DFT results

- In$_{6}$Au$_{3}$CuCo$_{2}$ (space group P2/m): DFT-PBEsol volume 20.0 Å³/atom
- rutile MnF$_{2}$: r²SCAN+rVV10 largest spin moment on one atom 4.199 μB; vs experiment: ordered moment = 5 μB (rutile, for Mn)
- MoS$_{2}$, Nb dopant on a Mo site ($\mathrm{Nb_{Mo}}$) in a sheet, 1 of 12 replaced: DFT-PBE work function 5.89 eV
- MoPI (space group P6$_{3}$mc), freestanding sheet, 5 layers thick: DFT (LDA) (remark: doubtful) work function 5.44 eV
- chalcopyrite CuGaS2 (space group I-42d), (110) surface, 7.6 Å film: PET-OMat-S (machine-learned potential) surface energy 0.42 J/m2
- Ag: DFT-PBE volume 17.8 Å³/atom; vs experiment: volume = 16.87 Å³/atom (diffraction)
- PbTe, slab cut parallel to the (010) plane, approx. thickness 8 Å, S instead of the outermost Te: HSEsol calculated smallest direct gap 1.074 eV
- WC-type VN, (11$\bar{2}$0) surface, 8.1 Å thick film: DFT (LDA) work function 4.46 eV; vs experiment: VN (Fm-3m): work function = 2.75 eV (thermionic emission)
- ordered Sn$_{0.75}$Si$_{0.125}$Ge$_{0.125}$O$_{2}$ (space group Immm): DFT-PBE energy of formation -1.74 eV/atom
- ordered PbHf$_{0.5}$Ti$_{0.5}$O$_{3}$ (space group I4mm), neutral H interstitial defect ($\mathrm{H_{i}}$), supercell of 30 atoms: DFT-PBE (remark: doubtful) net spin moment of the cell 0.130 μB, largest spin moment on one atom 0.221 μB
- ordered YSc$_{0.5}$In$_{0.5}$N$_{2}$ (space group R$\bar{3}$m): DFT-PBE lattice constant a 3.387 Å, lattice constant c 32.52 Å, density 6.067 g/cm³, mean distance to the nearest neighbour 2.363 Å, shortest distance between two atoms 2.336 Å
- InCuTe$_{2}$ (space group P$\bar{4}$m2), freestanding sheet, 5 layers thick: PBE+D3(BJ) (remark: doubtful: the gap is so narrow that the bands may be crossed or inverted) calculated band gap 0.09 eV; vs experiment: bulk InCuTe2 (I-42d): band gap = 1.0 eV
- NbHfSe$_{4}$, Br dopant on a Se site ($\mathrm{Br_{Se}}$) (next to 1 Hf and 2 Nb) in a sheet, x_Br = 4.17%: DFT-PBE (remark: doubtful: the cells may differ in a second way, such as a distortion that only some of them made, so their differences needn't come from the stated change) work function 5.21 eV
- NiPdPtFe$_{3}$ (space group Pm): DFT-PBEsol density of states within about 0.4 eV of the Fermi level 0.740 states/eV per atom, spin polarisation near the Fermi level -39.49 %, largest spin moment on one atom 2.861 μB
- cubic AlN (space group F$\bar{4}$3m), (110) surface, 6.2 Å thick film: DFT-PBE electron affinity 3.28 eV; vs experiment: AlN (wurtzite, P63mc): electron affinity = 1.9 eV (298 K)
- Pb2Si3C5 (space group C2), (100) surface, 15.0 Å film: HSE06@PBE ionization energy 4.39 eV